LiAg3Cl4 (C2/m), (100) surface, 19.1 Å film | LDA (VWN) | theoretical electronic band gap 1.36 eV
ZrTiGe2O8 (Immm) | PBE0+D3(BJ) | theoretical electronic band gap 3.87 eV
Pb2Sn2I7Br, 2D sheet | DFT (PBE) | theoretical electronic band gap 2.12 eV
V2RuCoSi2 (No. 31), (100) surface plane, 7.4-Å-thick slab | r2SCAN meta-GGA | theoretical electronic band gap 0.00 eV
WC-type vanadium(III) nitride, (11-20) surface plane, 5.5-Å-thick slab | DFT (PBEsol) | theoretical electronic band gap 0.00 eV; vs lab value: bulk VN (NaCl type, Fm-3m): band gap 0 eV (a metal, no gap)
SnGeSe4 (No. 82) | DFT (PBEsol) | theoretical electronic band gap 1.15 eV
LiBGeO4 (No. 82), (100) surface plane, 9.1-Å-thick slab | RPBE | theoretical electronic band gap 3.35 eV
Sr2PdO3 (No. 71), (010) surface plane, 6.0-Å-thick slab | HSE06 hybrid DFT | theoretical electronic band gap 0.45 eV
InAlN2 (Pmc21) | GLLB-SC | theoretical electronic band gap 2.70 eV; vs lab value: Al0.5In0.5N (alloy, wurtzite, P63mc): optical gap 2.56 eV (film, sputtered on sapphire, degenerate n-type 10^20-10^21 cm-3, Burstein-Moss shifted)
GST-124 (No. 160), 2D sheet, 1-layer | rVV10 | theoretical electronic band gap 0.40 eV
2H-WSSe (P63mc), sheet, 4 layers | r2SCAN+D3(BJ) | theoretical electronic band gap 0.00 eV; vs lab value: WSSe (P3m1): optical gap 1.89 eV (film, 1 layer, 4 K, reflectance contrast and photoluminescence)
VCr2O6 (No. 136), (001) surface plane, 8.6-Å-thick slab | RPBE | theoretical electronic band gap 0.00 eV
MgZn2S3 (No. 156) | DFT-LDA | theoretical electronic band gap 2.39 eV
aluminum(III) oxide (No. 152), (0001) surface plane, 8.3-Å-thick slab | DFT-LDA | theoretical electronic band gap 3.42 eV; vs lab value: bulk Al2O3 (α, R-3c): band gap 8.8 eV (300 K)
1T-chromium ditelluride (No. 164), 2D sheet, 4L | r2SCAN+rVV10 | theoretical electronic band gap 0.00 eV
Tl2Ti2AsPSe10 (No. 8) | r2SCAN meta-GGA | theoretical electronic band gap 1.06 eV
ZrSn3Se8 (No. 164) | LAK | theoretical electronic band gap 0.45 eV
RbKCl2 (P4/mmm), (110) surface, 13.1 Å film | HSE06@PBE | theoretical electronic band gap 6.01 eV
In2AlAs3 (No. 156), (11-20) surface plane, 6.3-Å-thick slab | DFT (PBE) | theoretical electronic band gap 0.42 eV
Pt3Ge (No. 12), (010) surface plane, 11.7-Å-thick slab | DFT-LDA | theoretical electronic band gap 0.00 eV
AuCuSn2, (10-10) thin film, ca. 7 Å thick | DFT (PBEsol) | theoretical electronic band gap 0.00 eV
InGaAlAs3 (Imm2) | TPSS | theoretical electronic band gap 0.44 eV
PtNiSi2 (No. 99), (110) surface plane, 6.9-Å-thick slab | r2SCAN meta-GGA | theoretical electronic band gap 0.00 eV
MgH4ZnO4 (No. 10) | HSE06@PBE | theoretical electronic band gap 5.06 eV